Tm₂NiSiO₆ in #14
functional: DFT-PBE
cell volume per atom: 10.3 Å³ per atom

radium lanthanum tantalum oxide (Ra₂LaTaO₆) in #146
functional: r2SCANh
cell volume per atom: 17.6 Å³ per atom

BiOF (bismuth oxide fluoride) in #216
functional: DFT-HSE06
cell volume per atom: 23.4 Å³ per atom
experiment: BiOF (P4/nmm): volume = 14.66 Å³/atom (diffraction)

cesium cobalt telluride (CsCo₂Te₂) in #139
functional: r2SCAN+rVV10
cell volume per atom: 27.1 Å³ per atom

ordered LiSr₀.₅Ca₀.₅N in #115
functional: DFT-r2SCAN
cell volume per atom: 16.6 Å³ per atom

KBr in P63/mmc
functional: DFT-PBE
cell volume per atom: 46.3 Å³ per atom
experiment: KBr (Fm-3m): volume = 35.69 Å³/atom (diffraction)

CsCuFeF6 in C2/m
functional: r2SCAN+U
cell volume per atom: 15.6 Å³ per atom

silver lutetium telluride (AgLuTe₂) in #160
functional: DFT-HSE06
cell volume per atom: 31.4 Å³ per atom

dolomite-type MgSn(BO₃)₂
functional: r2SCAN+rVV10
cell volume per atom: 9.5 Å³ per atom
experiment: volume = 9.55 Å³/atom (diffraction)

CaB₂C₂ in #140
functional: DFT-r2SCAN
cell volume per atom: 10.6 Å³ per atom

niobium cobalt boride (Nb₃CoB₄) in #71
functional: DFT-PBE
cell volume per atom: 11.3 Å³ per atom

Hf₅Si₃B in #193
functional: DFT-r2SCAN
cell volume per atom: 16.7 Å³ per atom

ordered Rb₀.₅K₀.₅O in #189
functional: DFT-r2SCAN
cell volume per atom: 19.3 Å³ per atom

Nb3P7 in Cm
functional: DFT-r2SCAN
cell volume per atom: 16.1 Å³ per atom

Mg(OH)Cl in P21/m
functional: vdW-DF3-opt2
cell volume per atom: 14.0 Å³ per atom

SbSCl (antimony sulfochloride) in #6
functional: r2SCAN+D4
cell volume per atom: 28.5 Å³ per atom

LiMnWCl6 in R3
functional: r2SCAN+U
cell volume per atom: 23.6 Å³ per atom

cesium ytterbium bromide (CsYbBr₃) in #62
functional: r2SCAN+rVV10
cell volume per atom: 35.8 Å³ per atom

yttrium nickel boride (YNi₄B) in #191
functional: DFT-PBE
cell volume per atom: 12.5 Å³ per atom

K₃Ni₆Ge₂P₄ in #8
functional: DFT-PBEsol
cell volume per atom: 19.2 Å³ per atom

Cs2PtI4 in P4/mmm
functional: DFT-r2SCAN
cell volume per atom: 51.6 Å³ per atom

CsLiMg2Bi2 in C2/m
functional: HSEsol
cell volume per atom: 33.2 Å³ per atom

CaPbMgCl6 in P-6
functional: r2SCAN+rVV10
cell volume per atom: 21.7 Å³ per atom

ordered FeI₀.₅Br₁.₅ in #1
functional: PBE+U
cell volume per atom: 32.9 Å³ per atom